Calculated properties

formula; symmetry; system; theory; result; experiment
NaCl-type sodium bromide; -; +2.4% biaxial strain in the (001) plane, other dimensions held; GGA-PBE; "lowest optical-branch frequency at the BZ center (negative for an imaginary mode) 101.9 1/cm; ⟨ε_∞⟩ 2.783; polarization-averaged long-wavelength refractive index 1.668; optical birefringence (extraordinary minus ordinary) 0.000"; "unstrained NaBr (Fm-3m): electronic permittivity 2.6; unstrained NaBr (NaCl type, Fm-3m): refractive index 1.641 (at 589 nm, 291 K)"
wurtzite gallium arsenide; P63mc; +2.4% uniaxial strain along [0001]; AM05; lowest optical-branch frequency at the BZ center (negative for an imaginary mode) 58.78 1/cm; -
TaNbIr2; P4/mmm; +1.6% biaxial strain in the (001) plane, other dimensions held; GGA-PBEsol; lowest optical-branch frequency at the BZ center (negative for an imaginary mode) 85.83 1/cm; -
cubic magnesium silver antimonide (MgAgSb); F-43m; -1.2% biaxial strain in the (001) plane; GGA-PBEsol; lowest optical-branch frequency at the BZ center (negative for an imaginary mode) 136.9 1/cm; -
LiZnP; F-43m; -; LDA; lowest optical-branch frequency at the BZ center (negative for an imaginary mode) 246.5 1/cm; -
hexagonal ordered Sn0.5Ge0.5; P63mc; -; GGA-PBE; lowest optical-branch frequency at the BZ center (negative for an imaginary mode) 37.98 1/cm; -
Sn2GeSi; R3m; at 1.5 GPa; GFN1-xTB (tight binding); lowest optical-branch frequency at the BZ center (negative for an imaginary mode) 31.84 1/cm; -
tetragonal RuCoAl2; P4/mmm; -; SevenNet-l3i5 (machine-learned potential); lowest optical-branch frequency at the BZ center (negative for an imaginary mode) 136.1 1/cm; -